Computed values

With hybrid DFT (HSE06), we obtain for a (0001)-oriented surface of rhombohedral Sr2BiIrO6 (R-3) (terminated by a half layer of Bi, with Sr beneath, from the bulk band edges) an ionization potential of 4.10 eV.

Calculations on a (110)-oriented surface of cubic ZnSe (ZnSe-terminated, with ZnSe beneath, from the bulk band edges) with DFT (r2SCAN) yield an ionization potential of 5.92 eV. Experimentally, it has an ionisation energy of 6.82 eV ((110) face).

Calculations on a (20-1)-oriented surface of monoclinic Ag2Ga2TeS3 (C2) (S-terminated, with Ga beneath, from the bulk band edges) with DFT (r2SCAN) yield an ionization potential of 5.82 eV.

Calculations on a (110)-oriented surface of tetragonal Ba8ZrTi7O24 (I4mm) (terminated by a half layer of O, with Ba4Ti4O4 beneath, from the bulk band edges) with hybrid DFT (HSE06) yield an ionization potential of 5.95 eV.

With r2SCAN+rVV10, we obtain for a (011)-oriented surface of monoclinic CdC6O4Cl2·3H2O (C2/c) (terminated by O (out of OH), with H (out of OH) and Cl beneath, from the bulk band edges) an ionization potential of 6.58 eV.

Calculations on a (001)-oriented surface of monoclinic Cs2GeSe3 (C2/m) (Se-terminated, with Cs beneath, from the bulk band edges) with hybrid DFT (HSE06) yield an ionization potential of 5.20 eV.

With hybrid DFT (HSE06), we obtain for a (110)-oriented surface of tetragonal GaCrNbO6 (P4_2nm) (terminated by 3 O, with Ga2Cr2Nb2O6 beneath, from the bulk band edges) an ionization potential of 7.57 eV.

Calculations on a (110)-oriented surface of monoclinic K2B12F12 (C2/c) (terminated by 2 F (out of 3 F), with a half layer of K, F (out of 3 F) and 2 B beneath, from the bulk band edges) with DFT (r2SCAN) yield an ionization potential of 6.43 eV.

Calculations on a (10-12)-oriented surface of quartz-type BAsO4 (P3_121) (O-terminated, with O and BAsO4 beneath, from the bulk band edges) with hybrid DFT (HSE06) yield an ionization potential of 11.31 eV.

With hybrid DFT (HSE06), we obtain for a (100)-oriented surface of monoclinic NaZn(SO4)F (C2/c) (O-terminated, with O and NaZnSF beneath, from the bulk band edges) an ionization potential of 8.66 eV.

Calculations on a (11-20)-oriented surface of hexagonal VS (P6_3/mmc) (S-terminated, with V beneath, from the bulk band edges) with hybrid DFT (HSE06) yield an ionization potential of 5.68 eV.

With hybrid DFT (HSE06), we obtain for a (231)-oriented surface of orthorhombic BeB2C2 (Pmmn) (BeB4-terminated, with BeC4 and BeB4 beneath, from the bulk band edges) an ionization potential of 5.43 eV.

Calculations on the (100) surface of YSe2 (P21/c) (ending in half a plane of Se over Y, from the bulk band edges) with hybrid DFT (HSE06) yield an ionization potential of 5.99 eV.

Calculations on a (001)-oriented surface of II-Ni4Nb2O9 (terminated by a half layer of Ni, with O, O, O, Nb, Ni, 3 O, Ni, Nb, O, O, O and 2 Ni beneath, from the bulk band edges) with hybrid DFT (HSE06) yield an ionization potential of 5.51 eV.

With hybrid DFT (HSE06), we obtain for a (001)-oriented surface of monoclinic CdSbS2Br (C2/m) (S-terminated, with Sb beneath, from the bulk band edges) an ionization potential of 5.99 eV.

Calculations on a (101)-oriented surface of tetragonal Sr2Fe2OSe2F2 (I4/mmm) (Sr-terminated, with F beneath, from the bulk band edges) with hybrid DFT (HSE06) yield an ionization potential of 3.96 eV.

Calculations on a (001)-oriented surface of tetragonal AgCuAl2Se4 (I-42m) (terminated by Cu (out of AgCu), with 2 Se beneath, from the bulk band edges) with DFT (r2SCAN) yield an ionization potential of 4.93 eV.

Calculations on a (001)-oriented surface of tetragonal CaCuO2 (P4/mmm) (terminated by a half layer of CuO2, with Ca beneath, from the bulk band edges) with hybrid DFT (HSE06) yield an ionization potential of 6.54 eV.

With hybrid DFT (HSE06), we obtain for a (001)-oriented surface of monoclinic NaOH (P2_1/m) (H-terminated, with O beneath, from the bulk band edges) an ionization potential of 5.00 eV.

With DFT (r2SCAN), we obtain for the (100) surface of Ba2ZnWO6 (Fm-3m) (ending in half a plane of Ba over O, from the bulk band edges) an ionization potential of 3.93 eV.

Calculations on the (001) surface of BaCoF5 (P212121) (ending in 2 F over BaF, from the bulk band edges) with r2SCAN+U yield an ionization potential of 7.31 eV.

Calculations on a (01-12)-oriented surface of rhombohedral RhF3 (R-3c) (terminated by a half layer of F, with F and Rh beneath, from the bulk band edges) with hybrid DFT (HSE06) yield an ionization potential of 9.63 eV.

Calculations on the (010) surface of SiB3 (Imma) (ending in half a plane of Si over Si, from the bulk band edges) with hybrid DFT (HSE06) yield an ionization potential of 6.06 eV.

With DFT (r2SCAN), we obtain for the (20-1) surface of Ba2MgB2S6 (C2/m) (ending in S over B, from the bulk band edges) an ionization potential of 5.57 eV.

Calculations on a (111)-oriented surface of monoclinic BiCuO2 (C2/m) (O-terminated, with O and Bi2Cu2 beneath, from the bulk band edges) with DFT (r2SCAN) yield an ionization potential of 4.72 eV.

Calculations on the (01-1) surface of C14H18Cu2N2O14 (P-1) (ending in H (out of HO) over HO, 2 H, 2 H, O (out of HO) and H, from the bulk band edges) with hybrid DFT (HSE06) yield an ionization potential of 7.11 eV.

Calculations on a (110)-oriented surface of monoclinic MnGeO3 (O-terminated, with Mn beneath, from the bulk band edges) with r2SCAN+U yield an ionization potential of 5.91 eV.

With hybrid DFT (HSE06), we obtain for a (110)-oriented surface of monoclinic Cu2CdSiTeSe3 (Cm) (terminated by a half layer of Te, with Cu beneath, from the bulk band edges) an ionization potential of 5.98 eV.

With hybrid DFT (HSE06), we obtain for a (110)-oriented surface of monoclinic ZnMnSi2O6 (C2/c) (O-terminated, with Mn beneath, from the bulk band edges) an ionization potential of 7.09 eV.

With r2SCAN+rVV10, we obtain for a (11-20)-oriented surface of rhombohedral In7Se10 (R32) (terminated by 2 Se, with 2 In beneath, from the bulk band edges) an ionization potential of 6.31 eV.

Calculations on a (100)-oriented surface of orthorhombic Cs2Zn(N3)4 (Pca2_1) (terminated by a half layer of N, with N beneath, from the bulk band edges) with DFT (r2SCAN) yield an ionization potential of 5.94 eV.

With hybrid DFT (HSE06), we obtain for the (021) surface of SrW2O6 (C2/m) (ending in O over O and W, from the bulk band edges) an ionization potential of 4.80 eV.